Calculated properties

According to MACE-MPA-0 (machine-learned potential), wolframite-type MnMoO4 (P2/c) (remark: not the ground state) has a volume of 12.1 Å³/atom. Experiment gives MnMoO4 (C2/m) a volume of 14.23 Å³/atom (diffraction). At the PET-OMat-S (machine-learned potential) level, ordered PtSi0.75Ge0.25 (Pm) shows a volume of 15.7 Å³/atom.